* ZnSiN2 (#156): GGA-PBE directionally averaged hole effective mass (harmonic mean) 0.674 m_e
* TiVMnFe (P4mm), (110) surface, 4.1 Å film: AM05 (remark: doubtful) vacuum work function 4.0 eV
* Zn3MgO4 (#156), (11-20) surface plane, slab thickness = 8.1 Å: PBE+D3 electron affinity χ 4.2 eV
* Al2Ta3SiC5 (#1): GGA-PBEsol avg. distance from Al to its 3 NNs 2.107 Å
* BaSeO3 (#11), (010) surface plane, slab thickness = 5.6 Å: GGA-PBE (remark: doubtful: it includes the strain energy of another functional's geometry) surface formation energy 0.4 J/m²
* Bi2Sb2Se3Te3 (#8), neutral O_i, 30-atom supercell, elemental reference states: MACE-MPA-0+D3(BJ) (machine-learned potential) formation energy E_f -0.9 eV
* Al2Li3 (#166): GGA-PBEsol cell volume per atom 16 Å3/atom
* KCsCl2 (#11), neutral Va_Cl (7-fold site), calculated in a cell of 32 atoms: PBE+D3(BJ) (remark: doubtful: the moment doesn't fit the electron count, so bands are partly filled on this k-mesh) total magnetic moment per cell 0.868 μB, maximum local spin moment 0.502 μB
* Li2NaH3 (#164), (10-10) surface plane, slab thickness = 13.1 Å: HSE06@PBE electron affinity χ 1.0 eV
* SnSi5 (#44): r²SCAN theoretical minimum direct band gap 0.781 eV
* WGe2 (#139), (110) surface plane, slab thickness = 11.7 Å: GGA-PBEsol theoretical VBM–CBM gap 0.0 eV
* AlZn2Ni3 (#123), (101) surface plane, slab thickness = 5.3 Å: MACE-MPA-0 (machine-learned potential) surface formation energy 1.8 J/m²
* ZrBr4 (P2/c): TPSS theoretical VBM–CBM gap 2.9 eV
* AlGaInP3 (#8), (010) surface plane, slab thickness = 8.0 Å: WC (remark: doubtful: it includes the strain energy of another functional's geometry) surface formation energy 0.8 J/m²
* Ga2InAu2 (#194): SevenNet-l3i5 (machine-learned potential) cell volume per atom 21 Å3/atom
* TaFeBa2O6 (#123), N_O (next to 1 Ta), N doping level: 16.7%: GGA-PBE (remark: doubtful: the average over energy may be far from the value at the Fermi level itself, and can even change the other way) mean density of states in a window of roughly ±0.4 eV centred on E_F 0.209 states/eV per atom, near-E_F spin polarization -14.48 %
* Al2SeS (#31), (100) surface plane, slab thickness = 9.4 Å: GGA-PBE mean distance to the closest neighbouring atom 2.299 Å, separation of the film's two opposite outermost atomic planes 8.085 Å, smallest interatomic separation 2.171 Å
* Cu3Au (#187), neutral Au_Cu (next to 12 Cu), 36-atom simulation cell, Au-rich chemical potentials: GGA-PBE (remark: doubtful: it includes the strain energy of another functional's geometry) formation energy E_f 0.2 eV
* Ge4SSeTe2 (#6), nanosheet, 1L: rev-vdW-DF2 directionally averaged hole effective mass (harmonic mean) 0.169 m_e
* GaYSe3 (#156): PBE+D3(BJ) lattice constant a 4.003 Å, unit-cell edge length c 9.410 Å
* W2Se3Te (#31): LDA (remark: doubtful: it includes the strain energy of another functional's geometry) E_form -0.4 eV atom⁻¹
* MoTiCN (#156), W_Mo, site fraction 1/9: r²SCAN (remark: doubtful: the cells may differ in a second way, such as a distortion that only some of them made, so their differences needn't come from the stated change) mean density of states in a window of roughly ±0.4 eV centred on E_F 0.560 states/eV per atom
* CsAs4F13 (#82), O_F (site 2 of 4), site fraction 1/26: GGA-PBEsol unit-cell edge length c 6.750 Å, ⟨d_NN⟩ at the dopant site 1.659 Å, volume change per atom 5.617 %
* AlGa3In2As6 (#156), Hg_Al, site fraction 1/4: GGA-PBE substitution energy E_sub 1.7 eV
* Al2InNP2 (#156): GGA-PBE lattice constant a 3.731 Å, unit-cell edge length c 9.454 Å, density 3.566 g/cm^3, mean distance to the closest neighbouring atom 2.268 Å, smallest interatomic separation 2.198 Å
* 4H-SnS2 (#186), nanosheet, layer count 4: PBE0@PBE (remark: doubtful) ionization energy 7.5 eV; vs experiment: SnS2 (P-3m1): ionisation energy = 6.44 eV (single crystal, 300 K, slight surface contamination, possible band bending, XPS)
* Sn3S2Se4 (#156), Nb_Sn (site 2 of 3), site fraction 1/12: PET-MAD-S 1.6+D3(BJ) (machine-learned potential) substitution energy E_sub -1.5 eV
* clausthalite (PbSe): r²SCAN cell volume per atom 30 Å3/atom; vs experiment: volume = 28.45 Å³/atom (120 K, diffraction)
* Zn2SO (#123), (110) surface plane, slab thickness = 9.5 Å: r²SCAN theoretical minimum direct band gap 1.947 eV
* TaSe2 (#194), nanosheet, layer count 4: optB88-vdW cleavage energy E_cl 0.4 J/m²
* GaAl4P5 (Imm2), (100) surface, 3.9 Å film: HSE06@PBE theoretical minimum direct band gap 3.088 eV
* zinc blende GaAs (#216), (110) surface plane, slab thickness = 6.0 Å: LDA theoretical minimum direct band gap 0.854 eV; vs experiment: bulk GaAs (cubic, F-43m): band gap = 1.42 eV (direct)